DFT results

PBEsol predicts that the (110) surface of monoclinic V6C5 in #12 (8.4 Å thick film) has a work function of 3.46 eV.
GAM gives the (010) surface of Ba2Zn2PAsO in #8 (6.1 Å thick film) an ionization energy of 3.63 eV.
PBEsol gives Zr substituting for Pd in Pd in Fm-3m (1 in 27) a substitution energy of -4.07 eV.
rev-vdW-DF2 gives Sb incorporated on the Se sublattice (next to 2 Ta and 1 Zr) in zirconium tantalum selenide Zr2TaSe6 in #2 (1/24 substitution) (remark: doubtful: it includes the strain energy of another functional's geometry) a substitution energy of 1.92 eV.
HSE06+D3 predicts that a two-dimensional structure of aluminum thiophosphate (AlPS4) in #12 (2-layer-thick film) has a calculated smallest direct gap of 3.368 eV.
HSE06 predicts that the (001) surface of SrGeSe3 in #12 (14.1 Å thick film) has an electron affinity of 3.21 eV.
r2SCAN gives Cd substituting for Sc (4-fold site) in CaMgSc4O8 in R3m (1 in 16) a lattice constant a of 6.282 Å, a lattice constant c of 15.59 Å, a mean distance from the doped site to its 4 nearest neighbours of 2.185 Å and a change in volume per atom of 0.919 %.
PBEsol gives the palladium bismuth arsenide PdBiAs in #198 a lowest optical phonon at the zone centre (negative if imaginary) of 51.22 cm⁻¹.
MS0 gives TiAu2Al in P4/mmm a density of states within about 0.2 eV of the Fermi level of 0.456 states/eV per atom, a mean Fermi velocity of 6.243 10⁵ m/s, a spin polarisation near the Fermi level of 16.76 % and a largest spin moment on one atom of 0.805 μB.
HSEsol+SOC gives the (100) surface of Ta-Pt-Pd compound Ta2PtPd4 in #12 (8.9 Å thick film) a density of states within about 0.2 eV of the Fermi level of 0.474 states/eV per atom.
HISS gives the (110) surface of V-Rh compound VRh in #123 (21.0 Å thick film) a density of states within about 0.2 eV of the Fermi level of 0.675 states/eV per atom.
HSE06 predicts that S substituting for C in rock-salt NbC in Fm-3m (1 in 27) (remark: doubtful) has a substitution energy of 0.66 eV.
HSE12 predicts that a neutral Se-on-In antisite in a sheet of InSbSSe2 (35-atom cell) (remark: doubtful) has an ionization energy of 5.48 eV.
r2SCAN gives the (110) surface of Fe-Ir-Ni compound FeIr2Ni8 in #12 (10.3 Å thick film) (remark: doubtful) a surface energy of 2.77 J/m2.
PBEsol predicts that the Mg-Zn-In compound Mg6ZnIn2 in #189 has a density of states within about 0.4 eV of the Fermi level of 0.393 states/eV per atom.
HSE06 predicts that the (10-10) surface of ordered Ta0.5Nb0.5N in #189 (10.3 Å thick film) has a density of states within about 0.2 eV of the Fermi level of 0.300 states/eV per atom.
r2SCAN predicts that the (110) surface of Ag2GeSiS4 in #31 (10.3 Å thick film) has a surface energy of 0.17 J/m2.
PBEsol predicts that the (110) surface of Sc5Co4Ga in P4/mmm (8.8 Å film) has a surface energy of 1.76 J/m2.
PBEsol gives a neutral Fe-on-Co antisite (next to 4 Co, 2 Fe, 2 Mn and 4 Ni) in MnFe2Co3Ni6 in P2/m (24-atom cell) a density of states within about 0.4 eV of the Fermi level of 1.079 states/eV per atom, a spin polarisation near the Fermi level of -9.13 %, a net spin moment of the cell of 31.98 μB and a largest spin moment on one atom of 2.754 μB.
SCAN predicts that the beryllium mercury lead sulfide BeHg2PbS4 in #111 has a volume of 24.1 Å³/atom.
HSE06 gives the (10-10) surface of Y-Ag-Al compound Y3Ag2Al in #164 (8.7 Å thick film) a work function of 2.91 eV.
PBEsol+SOC predicts that LiFe2P2 in Fmmm has a density of states within about 0.4 eV of the Fermi level of 0.634 states/eV per atom.
PBEsol predicts that rhombohedral BFO has a largest spin moment on one atom of 3.521 μB. Experiment gives it an ordered moment of 4.11 μB (rhombohedrally distorted perovskite, single crystal, for Fe).
GW (G₀W₀@r2SCAN) gives NaHClBr in #8 a calculated band gap of 7.44 eV.
MS0 predicts that W substituting for Co in Co in Fm-3m (1 in 27) has a density of states within about 0.4 eV of the Fermi level of 0.674 states/eV per atom, a spin polarisation near the Fermi level of -30.94 % and a largest spin moment on one atom of 1.727 μB.
HSE06 gives a neutral Co vacancy (next to 4 Al, 4 Co, 3 Ni and 1 Pt) in Co-Pt-Ni-Al compound Co4PtNiAl2 in #12 (32-atom host supercell) (remark: doubtful: the cells may be in different spin or electronic states, so their differences needn't come from the stated change) a density of states within about 0.4 eV of the Fermi level of 0.281 states/eV per atom, a spin polarisation near the Fermi level of -5.70 %, a net spin moment of the cell of 30.53 μB and a largest spin moment on one atom of 2.094 μB.
PBEsol gives a neutral Ti antisite on the Zr site in chromium titanium zirconium nitride CrTi2ZrN4 in #123 (32-atom host supercell) a density of states within about 0.4 eV of the Fermi level of 0.429 states/eV per atom, a spin polarisation near the Fermi level of 3.88 % and a largest spin moment on one atom of 2.256 μB.
HSE06 gives the (101) surface of CoNi2Ga3 in P4/mmm (10.7 Å film) a calculated band gap of 0.00 eV.
r2SCAN+D3(BJ) predicts that Li incorporated on the Hg sublattice (site 2 of 2) in ordered Cd0.5Hg0.5Te in #156 (1/8 substitution) has a substitution energy of -1.03 eV.
PBEsol predicts that the (101) surface of CrIr in P4/mmm (4.3 Å film) has a density of states within about 0.2 eV of the Fermi level of 1.003 states/eV per atom.
MACE-MPA-0 (machine-learned potential) gives As incorporated on the Ge sublattice in Ta3GeN in #63 (1/6 substitution) a substitution energy of -0.02 eV.
PBEsol gives the (11-20) surface of GaBNP in #156 (7.9 Å thick film) a surface energy of 1.14 J/m2.